{"formula": "Zn2As2O7", "sg": "P-1", "experiment": "Zn2As2O7 (C2/c): volume 12.13 Å³/atom (240 K, diffraction)", "xc": "DFT (PBEsol)", "atomic volume [Å³/atom]": 12}
{"formula": "Mg3HgSe4", "sg": "P-43m", "xc": "r2SCAN meta-GGA", "harmonic mean of the directional hole effective masses [m₀]": 0.427, "G_VRH [GPa]": 16.67, "E_Hill [GPa]": 45.01, "c11 [GPa]": 62.64, "c12 [GPa]": 43.80, "c44 [GPa]": 24.42}
{"formula": "TiV3C2P2", "sg": "P3m1", "case": "arsenic at the phosphorus position (As_{P}) (next to 3 Ti and 3 V), sublattice concentration 1/8", "xc": "MACE-MPA-0 (machine-learned potential)", "energy of substitution [eV]": 0.5}
{"formula": "LaV2Si2C", "sg": "P4/mmm", "case": "germanium at the silicon position (Ge_{Si}), sublattice concentration 1/8", "xc": "PET-OMAD-S (machine-learned potential)", "energy of substitution [eV]": 0.1}
{"formula": "cesium rubidium bromide (CsRb4Br5)", "sg": "Immm", "case": "(001) surface plane, t_film = 12.2 Å", "xc": "SCAN+rVV10", "remark": "doubtful: it includes the strain energy of another functional's geometry", "E_surf [J/m²]": 0.3}
{"formula": "cadmium mercury sulfide (CdHg2S3)", "sg": "Imm2", "case": "(010) surface plane, t_film = 12.4 Å", "xc": "DFT (PBEsol)", "E_vac − E_CBM [eV]": 5.0}
{"formula": "Cs6P2Se5S", "sg": "Cm", "xc": "SCAN+rVV10", "remark": "doubtful: it includes the strain energy of another functional's geometry", "mixing energy relative to Cs3PS3 and Cs3PSe3 in the R3m structure [meV/atom]": 2.149}
{"formula": "Mg3ZnC4N8", "sg": "C2", "xc": "DFT (PBEsol)", "effective mass of electrons [m₀]": 0.77}